r²SCAN+rVV10 run on As3 Ca3 La1 (#161) finished: bulk modulus = 52 GPa
r²SCAN+U run on B1 Ba6 Mo5 O23 (#2) finished: bulk modulus = 56 GPa
r2SCAN meta-GGA run on Hf9 N24 Ta7 (#146) finished: bulk modulus = 258 GPa
r2SCAN meta-GGA run on Al2 As1 Mg1 Sb1 Se4 (#156) finished: bulk modulus = 23 GPa
r²SCAN+rVV10 run on O7 Pd1 S2 (#63) finished: bulk modulus = 19 GPa
r2SCAN meta-GGA run on Ir1 Mg1 Os1 V1 (#216) finished: bulk modulus = 243 GPa
r²SCAN+rVV10 run on Ca1 Sn1 Sr1 (#62) finished: bulk modulus = 33 GPa
r2SCAN meta-GGA run on tetragonal Mn2B finished: bulk modulus = 219 GPa
r2SCAN meta-GGA run on rock-salt LaSb (#225) finished: bulk modulus = 55 GPa; vs experiment: bulk modulus = 71.5 GPa (powder, high-pressure X-ray diffraction)
r2SCAN meta-GGA run on Cu2CdSiS4 (Pmn21) finished: bulk modulus = 80 GPa
r2SCAN meta-GGA run on L12 VAl3 finished: bulk modulus = 103 GPa
r²SCAN+rVV10 run on Cs3K3Ba4Ta2O12 (F222) finished: bulk modulus = 41 GPa
r2SCAN meta-GGA run on Be1 Na2 Se4 Si1 (#15) finished: bulk modulus = 27 GPa
r²SCAN+rVV10 run on Bi2 Hf5 N4 (#164) finished: bulk modulus = 105 GPa
r2SCAN meta-GGA run on Nd2 O6 W1 (#142) finished: bulk modulus = 114 GPa
r2SCAN meta-GGA run on SiAs (P63/mmc) finished: bulk modulus = 29 GPa
r2SCAN meta-GGA run on Cu2 Ga1 Pd5 (#55) finished: bulk modulus = 174 GPa
GGA-PBEsol run on Ca1 Ni1 Si2 (#63) finished: bulk modulus = 103 GPa
r2SCAN meta-GGA run on Ga6 La1 Pd1 (#123) finished: bulk modulus = 87 GPa
r2SCAN meta-GGA run on As3 Cs1 Zr2 (#166) finished: bulk modulus = 57 GPa
r2SCAN meta-GGA run on Ge1 Y1 (#63) finished: bulk modulus = 70 GPa
r²SCAN+rVV10 run on Al1 Br2 I4 Sb1 (#2) finished: bulk modulus = 11 GPa
GGA-PBEsol run on Ba1 Ir1 Si1 (#129) finished: bulk modulus = 32 GPa
r²SCAN+rVV10 run on Cs1 Hf4 Nb4 Sb4 Si8 Te4 (#65) finished: bulk modulus = 63 GPa
r²SCAN+rVV10 run on Cr2 Te4 Zr1 (#11) finished: bulk modulus = 52 GPa
r²SCAN+rVV10 run on Al1 Na1 S1 Se2 Si1 Te1 (#1) finished: bulk modulus = 20 GPa
r2SCAN meta-GGA run on Na1 Pb8 Sn18 Te27 (#225) finished: bulk modulus = 43 GPa
GGA-PBEsol run on Hf1 N2 Nb1 (#166) finished: bulk modulus = 310 GPa
r2SCAN meta-GGA run on Ca1 Hg1 Se2 (#58) finished: bulk modulus = 33 GPa
r2SCAN meta-GGA run on Ir1 Ni1 Si4 (#41) finished: bulk modulus = 190 GPa
r2SCAN meta-GGA run on La1 Lu1 O5 Si1 (#14) finished: bulk modulus = 107 GPa
r2SCAN meta-GGA run on As2 Cs1 Cu3 O8 Rb2 (#166) finished: bulk modulus = 26 GPa